With r²SCAN+U, we obtain for MgNi3O6 in R3 a largest site-resolved magnetic moment of 1.58 μ_B, a saturation magnetization of 0.25 T and an energy by which FM order is favored over the best competing order of 11 meV per magnetic atom. With HSEsol, we obtain for Ge3SeS5 in Cc a total magnetic moment per atom of 0.0 μB/atom. With r²SCAN+U, we obtain for InCrO3 in R-3 (remark: the magnetic order is undecided) a largest site-resolved magnetic moment of 2.47 μ_B, a saturation magnetization of 0.62 T and an energy by which FM order is favored over the best competing order of 0.0 meV per magnetic atom. As measured, InCrO3 (Pnma) has an ordered moment of 2.5 μB (for Cr, 1.5 K, neutron powder diffraction). With r2SCAN, we obtain for CePt4Cd in F-43m a formation energy of -0.9 eV/atom. With PBE, we obtain for Tb2Cu5Zn2 in Cmc2_1 (spin polarisation off) a bulk modulus B_0 of 91 GPa. Calculations on ThCoGa4 in Cmcm with r2SCAN yield a density of 8.94 g/cm³, an energy relative to the most stable decomposition products of 1 meV/atom, an E_coh per atom of 4.13 eV/atom and a N(E_F) of 0.40 per eV per atom. With r2SCAN, we obtain for Na3MgNbO5 in C2 a total magnetic moment per atom of 0.0 μB/atom. Calculations on Zr5BSb3 in P63/mcm with r2SCAN yield an average volume per atom of 20 Å3/atom. Calculations on CsRbF2 in P4/mmm with r²SCAN+rVV10 yield a density of 5.05 g/cm³, an energy relative to the most stable decomposition products of 57 meV/atom and an E_coh per atom of 3.71 eV/atom. With r2SCAN, we obtain for Be7P2Se4 in P-4m2 a total magnetic moment per atom of 0.0 μB/atom. Calculations on Nb2In2Pb13S3 in P-6m2 with r²SCAN, from the Fermi surface yield a ⟨ħω_p⟩ of 5.65 eV. With r²SCAN+U+rVV10, we obtain for CoTcCl6 in P2/m a density of 3.31 g/cm³ and an energy relative to the most stable decomposition products of 27 meV/atom. With r²SCAN+U, we obtain for andradite (Ca3Fe2Si3O12) a shear modulus μ of 88 GPa and a Young's modulus of 222 GPa. Experiment gives Ca3Fe2Si3O12 (Ia-3d) a shear modulus of 90 GPa (andradite garnet). With r2SCAN, we obtain for BaAgSi in P6_3/mmc a formation energy of -0.3 eV/atom. Calculations on BaFeF4 in I4/mcm with r²SCAN+U yield a density of 4.38 g/cm³. As measured, BaFeF4 (Cmc21) has a density of 4.74 g/cm³. With r²SCAN+rVV10, we obtain for KTaS3 in Cmc21 a density of 4.20 g/cm³, an energy relative to the most stable decomposition products of 1 meV/atom and an E_coh per atom of 4.99 eV/atom. With r2SCAN, we obtain for spinel CuZr2S4 an average volume per atom of 20 Å3/atom. With GW (G0W0@r²SCAN), we obtain for half-Heusler ZrRhBi (start: r²SCAN) a calculated band gap E_g of 1.4 eV. With r²SCAN+U, we obtain for Fe4SiO5(PO4)F in Pmn2_1 an average volume per atom of 11 Å3/atom. Calculations on LiAs5O12 in P2_1/m with r²SCANh yield a formation energy of -1.3 eV/atom. With HSE06, we obtain for SrLa2H8 in I4/mmm a total magnetic moment per atom of 0.0 μB/atom. Calculations on Lu2VMoO7 in Imma with r²SCAN+U (remark: the magnetic order is undecided) yield a largest site-resolved magnetic moment of 1.11 μ_B, a saturation magnetization of 0.27 T, a magnitude of the spin polarization at the Fermi level of 100 % and an energy by which FM order is favored over the best competing order of 2 meV per magnetic atom. Calculations on MgNiPb in Pnma (spin polarisation off) with r2SCAN yield a formation energy of -0.1 eV/atom. With r2SCAN, we obtain for LiMgRhSi in F-43m a formation energy of -0.5 eV/atom. Calculations on Rb4Ni3RhO8 in Amm2 with r2SCAN yield a density of 3.92 g/cm³, an energy relative to the most stable decomposition products of 59 meV/atom and an E_coh per atom of 4.07 eV/atom. Calculations on LiBC2O6 in C222_1 with r2SCAN yield an average volume per atom of 11 Å3/atom. Calculations on KAsF6 in R-3m with PBE yield an average volume per atom of 16 Å3/atom. When it is measured, the volume is 14.11 Å³/atom (diffraction). With PBEsol, we obtain for KCrPO4 in C2/c an average volume per atom of 14 Å3/atom. With r²SCAN+U, we obtain for U(PO4)Cl in Cmcm an average volume per atom of 16 Å3/atom. Calculations on CsGaHP3O10 in P2/c with r2SCAN yield an average volume per atom of 14 Å3/atom. In experiments on it, the volume is 14.36 Å³/atom (295 K, diffraction). With r2SCAN, we obtain for MnFe2S4 in Pmn2_1 a formation energy of -0.7 eV/atom. Calculations on CrNiRh in Cmmm (spin polarisation off) with r2SCAN yield a formation energy of 0.1 eV/atom.